According to MACE-MPA-0 (machine-learned potential), TaMn2B6 (P6/mmm) has a bulk modulus of 240 GPa.

According to PBEsol, AuGa8Sb (C222) (remark: doubtful: it includes the strain energy of another functional's geometry) has a formation energy of -0.04 eV/atom.

According to r2SCAN, fcc palladium has a density of states within about 0.2 eV of the Fermi level of 2.071 states/eV per atom, a mean Fermi velocity of 2.921 10⁵ m/s, a shear modulus (Hill average) of 41.78 GPa, a Young's modulus (Hill average) of 116.7 GPa, an elastic constant C11 of 219.5 GPa and an elastic constant C12 of 173.4 GPa. Experimentally, it has a shear modulus of 46 GPa, a Young's modulus of 112 GPa, a C11 of 234.1 GPa (fcc, 0 K) and a C12 of 176 GPa (single crystal, 300 K).

According to PBE, BaSrMn2O6 (P-6m2) (-1.2% uniaxial strain along [1-100]) (remark: not the ground state) has a calculated band gap of 0.26 eV.

According to LDA, Hg2ZnS2Se (Cm) has a density of 7.162 g/cm³, a mean distance to the nearest neighbour of 2.396 Å, a lattice constant a of 13.46 Å, a lattice constant b of 4.015 Å, a lattice constant c of 5.778 Å and a β of the conventional cell of 115.1 °.

According to rev-vdW-DF2, nickel monoxide (P4/nmm) (using the GeO cell parameters) has a density of states within about 0.4 eV of the Fermi level of 1.223 states/eV per atom.

At the HSE06 level, ZrTi3O8 (C222) (+3% biaxial strain parallel to (010), zero out-of-plane strain) shows a calculated band gap of 3.48 eV.

According to WC, BeCd2HgS4 (Pmm2) has a calculated smallest direct gap of 0.882 eV.

At the LDA level, cobalt monoboride (Pnma) (external pressure of 20 GPa) shows a volume of 7.0 Å³/atom. As measured, CoB (Pnma) at ambient pressure has a volume of 7.86 Å³/atom (diffraction).

According to optB88-vdW, CsRbAl2Cl6 (F-43m) has a calculated smallest direct gap of 2.603 eV.

According to r2SCAN+D3(BJ), SrLaCuO4 (I4mm) has a density of states within about 0.2 eV of the Fermi level of 0.262 states/eV per atom.

According to LDA, Pb4S2SeTe (Pm) (remark: doubtful: the gap is so narrow that the bands may be inverted) has a mean electron effective mass of 0.45 m_e.

According to PBE, GeSi4C5 (Cm) has a shortest distance from Si to its first shell of neighbours of 1.887 Å and a longest distance from Si to its first shell of neighbours of 1.911 Å.

According to PBE, RbScF4 (P4/mbm) (on the lattice of RbAlF4) has a mean distance to the nearest neighbour of 2.120 Å and a mean distance from the Sc site to its 6 nearest neighbours of 1.966 Å.

At the PBEsol level, GeSiO4 (C2221) (-1% isotropic strain within the (010) plane) shows a longest distance from Si to its first shell of neighbours of 1.630 Å and a strain normal to the (010) plane of 0.267 %.

At the PBEsol level, rubidium fluosilicate (Fm-3m) shows a formation energy of -3.20 eV/atom. In experiments on Rb2SiF6 (Fm-3m), the formation enthalpy is -2838 kJ/mol (single crystal, 298 K).

At the PBE level, NbSe2F (P4/mmm) shows a density of states within about 0.2 eV of the Fermi level of 0.392 states/eV per atom and a mean Fermi velocity of 5.621 10⁵ m/s.

According to PBE, FeCoPtNi5 (P4/mmm) (-1.2% uniaxial strain along [110]) has a lattice constant a of 3.580 Å, a lattice constant c of 7.248 Å, a density of 10.78 g/cm³, a mean distance to the nearest neighbour of 2.505 Å, a shortest distance from Ni to its first shell of neighbours of 2.501 Å and a longest distance from Ni to its first shell of neighbours of 2.594 Å.

According to GFN1-xTB (tight binding), zinc-blende CuCl (F-43m) (+1.5% biaxial strain in the (110) plane, other dimensions held) has a calculated band gap of 1.73 eV. As measured, unstrained CuCl (F-43m) has a band gap of 3.39 eV (2 K).

At the PBEsol level, wurtzite AlAs (P63mc) shows a lowest optical phonon at the zone centre (negative if imaginary) of 67.04 cm⁻¹ and a mean electronic relative permittivity of 9.530. Measurements on AlAs (phase not stated) find an electronic permittivity of 8.16 (printed as refractive index squared).

According to LDA, TiSi (Cmmm) (-3% uniaxial strain along [001]) has a density of states within about 0.2 eV of the Fermi level of 0.546 states/eV per atom, an energy relative to the unstrained cell of 8.400 meV/atom and a uniaxial stress, positive in tension of -6.217 GPa.

According to PET-OMat-S (machine-learned potential), AlBi2FeO6 (R3) (remark: without LO-TO splitting) has a highest zone-center phonon frequency of 666 cm-1.

At the PBE+U level, Mn3Fe2O5 (R-3m) shows a density of states within about 0.2 eV of the Fermi level of 0.368 states/eV per atom, a spin polarisation near the Fermi level of -98.61 % and a largest spin moment on one atom of 4.601 μB.

At the MACE-MPA-0 (machine-learned potential) level, KTe2O6 (Fd-3m) shows a longitudinal speed of sound in a polycrystal of 6.016 km/s, a transverse speed of sound in a polycrystal of 3.294 km/s and an elastic Debye temperature of 433.2 K.

According to LAK, Ca2AuN (Fm-3m) (external pressure of 10 GPa) has a calculated smallest direct gap of 1.060 eV.

At the PBE level, CuAu-ordered InGaP2 (P-4m2) (-2% biaxial strain in the (001) plane) (remark: without LO-TO splitting) shows a highest zone-center phonon frequency of 337 cm-1. Measurements on unstrained InGaP2 (alloy, F-43m) find a highest zone-centre phonon of 372 cm⁻¹ (infrared transmission).

According to PBE, cubic indium mononitride (ε_[111] = -2%, uniaxial) has a lowest optical phonon at the zone centre (negative if imaginary) of 442.1 cm⁻¹.

According to vdW-DF, FeMn2Ni3 (P4mm) has a net magnetic moment of 0.92 μB/atom.

At the LDA level, Ta2Si (Fm-3m) shows a volume of 17.5 Å³/atom.

According to PBE, MnFePt2Ni4 (C2/m) has a density of states within about 0.2 eV of the Fermi level of 0.703 states/eV per atom, a spin polarisation near the Fermi level of -41.62 % and a largest spin moment on one atom of 3.408 μB.

According to PET-OMAD-S (machine-learned potential), MgAu2SnS4 (I-4) has a volume of 23.0 Å³/atom.

According to r2SCAN, Ta3SiGe4 (P-43m) has a density of states within about 0.2 eV of the Fermi level of 0.686 states/eV per atom.